Calculated properties

- Ga1 In1 Se2 Te1 in P3m1, No. 156: rev-vdW-DF2 calculated band gap 0.00 eV
- Mn1 O3 Pb1 in R3c, No. 161: DFT (PBE) (remark: not the ground state) volume 11.7 Å³ per atom
- Hf5 N8 Si1 in R-3m, No. 166: r2SCAN meta-GGA calculated smallest direct gap 1.725 eV
- Cu1 Ir1 Ni2 in P4/mmm, No. 123: DFT (PBE) (remark: doubtful) energy relative to the Pmmm order 68.41 meV/atom
- Bi1 Ni1 O6 Sc2 in R3, No. 146: MACE-MPA-0 (machine-learned potential) (remark: without LO-TO splitting) highest zone-center phonon 559 cm⁻¹
- hexagonal Pd2Ge in P-62m, No. 189, biaxial ε∥ = +3%, (10-10) plane: DFT (PBEsol) density of states within about 0.2 eV of the Fermi level 0.247 states/eV per atom, energy relative to the unstrained cell 13.10 meV/atom, mean in-plane stress, positive in tension 4.369 GPa
- Fe1 Mn2 Ni3 in Pmmm, No. 47, uniaxial strain ∥ [100]: -3%: vdW-DF-cx magnetic moment 0.91 μB per atom
- Al3 Ga1 O12 Zn6 in Cm, No. 8, +2% biaxial (001) strain at constant perpendicular cell length: SevenNet-l3i5 (machine-learned potential) energy relative to the unstrained cell 9.730 meV/atom, mean in-plane stress, positive in tension 6.738 GPa
- Cd2 Hg1 S3 in P3m1, No. 156: r2SCAN meta-GGA electron effective mass 0.07 electron masses
- As1 Ga2 P1 in R3m, No. 160, R3m ordering, 38% unlike pairs: HSE06 hybrid DFT calculated band gap 1.65 eV; vs experimental value: As1 Ga2 P1 (alloy, F-43m): band gap = 2.0 eV (300 K)
- Ge5 S1 Se2 Te2 in P1, No. 1: DFT (PBEsol) density 5.742 g/cm³, mean distance to the nearest neighbour 2.626 Å, lattice constant a 5.739 Å, lattice constant b 5.746 Å, lattice constant c 14.42 Å
- Hf1 S2, 2D sheet: DFT (PBE) electron affinity 5.09 eV
- O2 Si1 in Ima2, No. 46: DFT (PBEsol) formation energy -2.88 eV per atom; vs experimental value: O2 Si1 (α): formation enthalpy = -910.7 kJ/mol (single crystal, 298.15 K, calorimetry)
- VMoS2Se2 in P-6m2: DFT (PBE) (remark: doubtful: it includes the strain energy of another functional's geometry) formation energy -0.80 eV per atom
- Mo1 O6 W1 in Fm-3m, No. 225, uniaxial strain ∥ [111]: +1%: DFT (PBE) lattice constant a 7.648 Å, density 5.580 g/cm³, mean distance to the nearest neighbour 1.910 Å, shortest distance from Mo to its first shell of neighbours 1.909 Å, longest distance from Mo to its first shell of neighbours 1.909 Å, mean transverse strain -0.359 %
- cubic CdTe, biaxial ε∥ = -1.5%, (001) plane: Stillinger-Weber (force field) lowest optical phonon at the zone centre (negative if imaginary) 170.8 cm⁻¹